Simulation summary

We ran revPBE on MoOCl2 [C2/m] (remark: it relaxed far from the starting structure) and found that its magnetic moment per atom is 0.00 Bohr magnetons per atom.

Experimentally, Ni3Al (Pm-3m) has a saturation moment per atom of 0.0575 μB (L12). We ran rVV10 on L12 Ni3Al and found that its magnetic moment per atom is 0.19 Bohr magnetons per atom.

We ran optB86b-vdW on Ce3Ga3Ge2O10S3 [P-62c] and found that its formation energy is -2.20 eV per atom.

As measured, BeAl2O4 (Pnma) has a band gap of 9.0 eV (single crystal, 300 K, estimate from VUV reflection and luminescence excitation spectra). When BeAl2O4 [Pnma] is calculated with r²SCAN, the calculated minimum direct energy gap is 7.31 eV.

We ran AM05 on orthorhombic Ru2Si3 and found that its formation energy is -0.72 eV per atom.

In the lab, Ba4Ag3Ge20 (Pm-3n) shows a volume of 23.59 Å³/atom (diffraction). We ran optB88-vdW on Ba4Ag3Ge20 [Pm-3n] and found that its atomic volume is 24.5 Å^3/atom.

Experimentally, Er2S3 (P21/m) has a volume of 22.95 Å³/atom (diffraction). We ran AM05 on δ-Er2S3 and found that its atomic volume is 22.5 Å^3/atom.

We ran HSE06+D3 on BaCuB2O5 [C2] and found that its electronic part of the relative permittivity (εel) is 2.97.